## Si2PS3 (space group P2/m)
HSE06+D3 results
enthalpy of formation: -0.54 eV atom⁻¹

## CaF2-type platinum dialuminide
r2SCAN results
enthalpy of formation: -0.97 eV atom⁻¹
experimental value: formation enthalpy = -252 kJ/mol (quoted from the de Boer and Pretorius compilations)

## CaAlSi (space group P63/mmc)
r2SCAN+rVV10 results
enthalpy of formation: -0.43 eV atom⁻¹

## KNaLi2(CO3)2 (space group P-3)
r2SCAN+rVV10 results
enthalpy of formation: -1.96 eV atom⁻¹